formula  space group  case  measured  functional  remark  result
AgAu2Sn  Cmc21  -  -  r2SCAN meta-GGA  -  calculated VBM–CBM gap 0.00 eV
Cu2Fe2Co2SnGe3  Pmm2  -  -  AM05  doubtful: it includes the strain energy of another functional's geometry  ΔE_f -0.17 eV atom⁻¹
LaIrGe2  Cmcm  -  -  DFT (PBEsol)  -  volume per atom 20.4 Å^3/atom
Sc3AgIn2(10-10) surface  P-3m1  film thickness 8.5 Å  -  DFT (PBEsol)  -  mean density of states in a window of roughly ±0.2 eV centred on E_F 1.098 states/eV per atom
U2RuC2  I4/mmm  -  -  r2SCAN meta-GGA  doubtful  ΔE_f -0.38 eV atom⁻¹
PZT 50/50  Cm  H substituting for O (next to 2 Zr), site fraction 1/18  -  HSE06 hybrid DFT  doubtful: the cell isn't fully relaxed  substitutional energy 4.41 eV
Cu3Al4  R-3m  Sn substituting for Al (next to 6 Al and 6 Cu), with 25% tin  -  r2SCAN meta-GGA  -  mean density of states in a window of roughly ±0.4 eV centred on E_F 0.298 states/eV per atom
Ta6GaSb  Pm-3  Mo substituting for Ta, site fraction 1/24  -  r2SCAN meta-GGA  -  mean density of states in a window of roughly ±0.4 eV centred on E_F 0.891 states/eV per atom
LaMnAl11  P-1  Zn substituting for Al (next to 10 Al), 1 in 22  -  DFT (PBEsol)  -  mean density of states in a window of roughly ±0.4 eV centred on E_F 0.464 states/eV per atom
CdBe2SeS2  Cc  -  -  MS2  doubtful: it includes the strain energy of another functional's geometry  energy relative to the composition-weighted average of CdBe2S3 and CdBe2Se3 in their Cc forms 17.18 meV/atom
TiRuPtAl  P4mm  Sc substituting for Ti, 1 in 8  -  r2SCAN meta-GGA  -  mean density of states in a window of roughly ±0.4 eV centred on E_F 0.440 states/eV per atom
In2Ga5Sb7  I-4m2  Zn substituting for Ga (site 1 of 3), 1 in 10  -  HSE06 hybrid DFT  -  calculated largest gap near E_F 0.342 eV; calculated E_LUMO − E_HOMO 0.000 eV
Fe2CoAl  F-43m  -  -  HSE06 hybrid DFT  -  magnetic moment 1.68 μB per atom
La3Cu  P4/mmm  -  -  SevenNet-l3i5 (machine-learned potential)  doubtful: it relaxed to a cell whose proportions differ from the given one's by over 8%  volume per atom 31.2 Å^3/atom
Hf3ZrW4Ag4  I4mm  -  -  r2SCAN+SOC  -  mean density of states in a window of roughly ±0.4 eV centred on E_F 0.462 states/eV per atom
wurtzite mercury telluride  P63mc  -  HgTe (F-43m): volume = 33.50 Å³/atom (diffraction)  Stillinger-Weber (force field)  -  volume per atom 33.7 Å^3/atom